DFT results

When Ge1 In1 Ni1 (F-43m, no. 216) is calculated with LAK, the volume is 18.3 Å³ per atom.
We ran PET-OMAD-S (machine-learned potential) on Cs1 K2 O8 P2 Sc1 (P-3m1, no. 164) (-2.4% axial strain in the [11-20] direction) and found that its volume is 14.5 Å³ per atom. Experimentally, unstrained Cs1 K2 O8 P2 Sc1 (P-3m1) has a volume of 14.72 Å³/atom (293 K, diffraction).
We ran r2SCAN+rVV10 on As1 Ba2 O6 Sb1 (Fm-3m, no. 225) and found that its volume is 13.9 Å³ per atom.
We ran PBEsol on TaNiCo (P63/mmc) and found that its volume is 12.6 Å³ per atom.
When TaPt (Amm2) is calculated with r²SCAN, the volume is 16.5 Å³ per atom.
When As2 Hg3 In3 P1 Se3 (Cm, no. 8) is calculated with PBEsol, the volume is 27.9 Å³ per atom.
We ran r²SCAN on CuAu-I ordered In0.5Ga0.5As (P-4m2, no. 115) and found that its volume is 25.5 Å³ per atom.
When Ga1 Mg1 Ru1 (Pmmm, no. 47) is calculated with PBEsol, the volume is 17.9 Å³ per atom.
We ran r²SCAN on wolframite-type InVO4 (P2/c, no. 13) (+0.75% (100) biaxial strain) and found that its volume is 11.1 Å³ per atom. Experiment gives unstrained InVO4 (Cmcm) a volume of 13.53 Å³/atom (diffraction).
When Ba2 Br1 Cl1 O2 Zn1 (Cm, no. 8) is calculated with MACE-MPA-0 (machine-learned potential), the volume is 25.3 Å³ per atom.
When Ba1 Ca2 Zn2 (Cmmm, no. 65) is calculated with HSE12s, the volume is 35.3 Å³ per atom.
We ran MACE-MPA-0+D3(BJ) (machine-learned potential) on Cs2 Ir1 Na1 O6 (Fm-3m, no. 225) and found that its volume is 16.8 Å³ per atom.
We ran PBEsol on ZrGeO4 (I41/a) (+1.5% biaxial strain in the (001) plane) and found that its volume is 10.6 Å³ per atom. When unstrained ZrGeO4 (I41/a) is measured, the volume is 10.41 Å³/atom (diffraction).
We ran PBEsol on Ag1 Al1 Zr1 (P-6m2, no. 187) (+0.75% axial strain in the [0001] direction) and found that its volume is 18.2 Å³ per atom.
We ran r2SCAN+D3(BJ) on S2 Se3 Te1 V3 (Cm, no. 8) and found that its volume is 20.3 Å³ per atom.
When Cu1 Ga1 Mg4 (I422, no. 97) (-3% (100) biaxial strain) is calculated with PET-MAD-S 1.6 (machine-learned potential), the volume is 18.3 Å³ per atom.
We ran BEEF-vdW on Cd4 Mg1 S3 Te2 (Cm, no. 8) and found that its volume is 29.9 Å³ per atom.
We ran PBEsol on CdPbTeO6 (P312) and found that its volume is 13.5 Å³ per atom.
We ran PET-MAD-S 1.6 (machine-learned potential) on HgZnS2 (Pna21) and found that its volume is 22.6 Å³ per atom.
We ran HSE06 on Au1 F4 Mg1 (P2_1/c, no. 14) and found that its volume is 12.9 Å³ per atom.
We ran SevenNet-0+D3(BJ) (machine-learned potential) on Mg1 O8 Si2 Zn3 (Cm, no. 8) and found that its volume is 9.0 Å³ per atom.
When Ga1 Mg4 Pd1 (I422, no. 97) is calculated with r²SCAN, the volume is 19.2 Å³ per atom.
When S7 Se1 Ti3 Zr1 (P3m1, no. 156) is calculated with vdW-DF3-opt1, the volume is 19.7 Å³ per atom.
When ZnCdSSe (Cm) (at 0.5 GPa) is calculated with PBEsol, the volume is 23.3 Å³ per atom.